Computed values

In2AlP2As [Cm], 2 GPa / DFT (PBEsol) / mean atomic volume: 23.8 A^3/atom
ScTiP2 [I41/amd], using the ScHfP2 cell parameters / r2SCAN meta-GGA / basal-plane resistivity due to electron-phonon scattering at 300 K: 61.52 micro-ohm cm / phonon contribution to the c-axis resistivity at 300 K: 84.38 micro-ohm cm / EPC constant λ: 0.626 / electronic mean free path ℓ at 300 K: 2.598 nm
SrAgSCl [P4/nmm] / DFT (PBEsol) (remark: doubtful) / orientationally averaged electronic relative permittivity εr,∞: 5.934 / polarization-averaged long-wavelength refractive index: 2.436
Zn2SiO4 [I-42d] / r2SCAN meta-GGA / mean atomic volume: 11.4 A^3/atom; vs experimental value: Zn2SiO4 (R-3): volume 12.52 Å³/atom (diffraction)
Au2InSn3 [P-4m2] / optB88-vdW / theoretical band gap: 0.00 eV
YB [P21/m] / HSE06 hybrid DFT / theoretical band gap: 0.00 eV
NaMgAuF6 [P312] / SevenNet-l3i5 (machine-learned potential) / min. optical phonon freq. at Γ (imag. as negative): -106.5 1/cm
HfVSe3Te [P3m1] / r2SCAN+D3(BJ) / net magnetic moment μ: 0.20 μ_B/atom
Li2LaAlO4 [I-42m] / r2SCAN meta-GGA / theoretical minimum direct band gap: 5.472 eV
gamma-P3N5, 4 GPa / r2SCAN meta-GGA / mean atomic volume: 9.0 A^3/atom; vs experimental value: P3N5 (Imm2) at ambient pressure: volume 9.25 Å³/atom (diffraction)
Pd2AgB [R3m] / HSE06 hybrid DFT / theoretical band gap: 0.00 eV
ordered Cs1.5Rb0.5NiO2 [Amm2] / DFT (PBEsol) / longitudinal sound velocity vl (polycrystalline): 2.970 km/s / polycrystalline transverse sound velocity: 1.513 km/s / θD from the mean sound velocity: 173.5 K
SrAg2Se2 [I4/mmm] / HSE06 hybrid DFT / theoretical band gap: 1.23 eV
marcasite FeS2 [Pnnm], ε_biax = -0.75% in the (001) plane / HSEsol / theoretical band gap: 2.28 eV
Ti4CSb2P [P-3m1] / r2SCAN meta-GGA (remark: doubtful) / basal-plane resistivity due to electron-phonon scattering at 300 K: 85.97 micro-ohm cm / phonon contribution to the c-axis resistivity at 300 K: 52.49 micro-ohm cm / EPC constant λ: 0.664 / electronic mean free path ℓ at 300 K: 2.795 nm
CsCl-type CsH [Pm-3m] / AFQMC / E_coh per atom: 1.829 eV atom⁻¹; vs experimental value: CsH (Fm-3m): cohesive energy 82.7 kcal/mol (298 K)
SrMg2Se3 [Immm] / r2SCAN+D3(BJ) (remark: without LO-TO splitting) / highest phonon wavenumber at q = 0 (without LO–TO splitting): 254 1/cm
NaAgSeTe2 [C2/c] / evGW0@r2SCAN (remark: doubtful) / theoretical band gap: 0.60 eV
MgLaSc2Pt2 [C2/m] / HSE06 hybrid DFT / mean atomic volume: 22.1 A^3/atom
Pd2B [Pnnm] / DFT (PBEsol) / min. optical phonon freq. at Γ (imag. as negative): 100.8 1/cm
half-Heusler ZrRuTe, +2.4% [111] uniaxial strain, lateral dimensions fixed / r2SCAN meta-GGA / min. optical phonon freq. at Γ (imag. as negative): 166.9 1/cm
Mg2SiGeSe6 [R3] / r2SCAN meta-GGA / CBM effective mass: 0.36 m₀
CoTe5 [P2/m], at 3 GPa / r2SCAN meta-GGA (remark: without LO-TO splitting) / highest phonon wavenumber at q = 0 (without LO–TO splitting): 225 1/cm
Hf2CN4 [P-3m1] / SCAN+rVV10 / hole effective mass (harmonic mean over directions): 1.332 m₀
NaH3N3C3O3Cl [R3m], (0001) in-plane biaxial strain of -2.25%, no out-of-plane cell relaxation / evGW@r2SCAN (remark: doubtful: the step to a band edge, which was taken from another method's bands, may not hold here) / theoretical minimum direct band gap: 9.542 eV
GaAl3P2Sb2 [Cm] / r2SCAN meta-GGA / min. optical phonon freq. at Γ (imag. as negative): 59.69 1/cm
ordered Ba2Sn0.5Ge0.5Se0.5S3.5 [P1] / MACE-MPA-0+D3(BJ) (machine-learned potential) / GH: 13.57 GPa / E_VRH: 35.77 GPa / largest normal-mode wavenumber at the simulation cell's Brillouin-zone center: 369.4 1/cm / ΔH_mix relative to Ba4Sn2SeS7 (P1) and Ba4Ge2SeS7 (P1): 5.166 meV per atom / ν_VRH: 0.318 / longitudinal sound velocity vl (polycrystalline): 3.426 km/s
Pt7Sn [Fm-3m] / r2SCAN meta-GGA / mean atomic volume: 15.8 A^3/atom
TiV2Mo [Fm-3m] / r2SCAN meta-GGA / mean atomic volume: 14.6 A^3/atom
NaAlZrO4 [I-4] / DFT (PBEsol) / heat of formation: -2.82 eV atom⁻¹
Cu3Ga2 [C2/m] / r2SCAN meta-GGA (remark: without LO-TO splitting) / highest phonon wavenumber at q = 0 (without LO–TO splitting): 211 1/cm
V7Mo [I4/mmm] / OFR2 / mean atomic volume: 13.4 A^3/atom